We ran HSE12 on a (11-20) slab of KScSe2 (about 14 Å thick (on the ordered crystal's own axes), with Cs for the outermost K) and found that its calculated band gap is 2.73 eV. When Ni substituting for Fe in FeCo4Ga3 (P4/mmm) (1 in 4) is calculated with r2SCAN, the density of states within about 0.4 eV of the Fermi level is 0.413 states/eV per atom, the spin polarisation near the Fermi level is -0.64 % and the largest spin moment on one atom is 3.073 μB. When Ti4In5AgAl6 (Fmmm) is calculated with PBEsol+DMFT, the largest lasting moment of a d shell in the paramagnet is 0.193 μB, the largest instantaneous moment of a d shell is 1.678 μB and the mass enhancement of the quasiparticles is 1.177. We ran PBEsol on a (10-10) film of MgCu3Zn2 (about 11 Å thick, with Ni for the outermost Cu) and found that its work function is 4.34 eV. We ran PBEsol on the (110) surface of SnGe2 (Imma) (8.0 Å film, hydrogen-capped) and found that its electron affinity is 3.49 eV. We ran r2SCAN on a neutral Ni-site vacancy (site 2 of 3) in Ca2Ni4ZnP3 (P-4m2) (30-atom cell, from the pure elements) and found that its defect formation energy is 0.98 eV. When a (010) slab of In3Al2P4As (Imm2) (8.1 Å film) is calculated with HSE06, the surface energy is 0.75 J/m². When SnHf2MoS8 (C2/m) is calculated with HSE06, the density of states within about 0.4 eV of the Fermi level is 0.189 states/eV per atom. When a Cu atom occupying a Pt lattice site in La2PtAuZn4 (Amm2) (1 in 4) is calculated with PBEsol, the density of states within about 0.4 eV of the Fermi level is 0.570 states/eV per atom. We ran PET-OMat-S (machine-learned potential) on SrMg5In6 (Cmmm) (remark: doubtful: it relaxed to a cell whose proportions differ from the given one's by over 8%) and found that its energy of formation is -0.16 eV per atom. We ran HSE06 on a (101) film of Ti2WSi2 (about 11 Å thick (on the ordered crystal's own axes)) and found that its work function is 4.01 eV. When an Ir atom occupying a Hf lattice site in tetragonal HfO2 (1 in 8) is calculated with SCAN, the net spin moment of the cell is 1 μB and the largest spin moment on one atom is 0.733 μB. When a neutral As-site vacancy (site 1 of 3) in GaAl5P3As3 (Pm) (24-atom cell) is calculated with LDA, the calculated gap between filled and empty levels is 0.000 eV. We ran PBEsol on Ti substituting for Sc (site 1 of 2) in ScGaO3 (R3) (1 in 8) and found that its net spin moment of the cell is 1 μB and its largest spin moment on one atom is 0.561 μB. We ran r2SCAN on LaSc2Ga4 (Immm) and found that its calculated band gap is 0.00 eV. When a neutral N vacancy (site 3 of 3) in SrLa2P2N6 (P-1) (33-atom cell, from the pure elements) is calculated with PBEsol, the defect formation energy is 2.70 eV. We ran PBEsol+D3 on a (100) slab of InAlSb2 (P-4m2) (15.7 Å film) and found that its electron affinity is 3.95 eV. When Sc2GeO5 (I41/amd) is calculated with PBEsol, the volume is 13.1 Å³ per atom. In the lab, Sc2GeO5 (C2/c) shows a volume of 12.69 Å³/atom (diffraction). We ran r2SCAN on an In atom occupying an Al lattice site (next to 9 Al and 3 Ga) in Ag3Ga2Al6 (R-3m) (1 in 24) and found that its lattice constant a is 2.939 Å, its lattice constant c is 73.54 Å, its mean distance from the doped site to its 12 nearest neighbours is 2.935 Å and its change in volume per atom is 1.442 %. When GdP5 (P21/m) is calculated with CHGNet 0.3.0 (machine-learned potential), the volume is 20.2 Å³ per atom. As measured, it has a volume of 20.33 Å³/atom (diffraction). We ran r2SCAN on a neutral Hf-site vacancy (site 2 of 2) in Hf3Si (I4/mmm) (36-atom cell) and found that its mean outward shift of the defect site's first shell of neighbours is -0.083 Å and its largest shift of a host atom is 0.281 Å. When a (11-20) slab of Hf2S (P-3m1) (8.5 Å film) is calculated with r2SCAN+SOC, the density of states within about 0.2 eV of the Fermi level is 0.514 states/eV per atom. We ran PBEsol on the (110) surface of CrIr2Zn (P4/mmm) (9.6 Å film) and found that its work function is 5.04 eV. When Hf2SnS5Se (P3m1) is calculated with HSE06+D3(BJ), the calculated widest gap near the Fermi level is 1.279 eV and the calculated gap between filled and empty levels is 1.279 eV.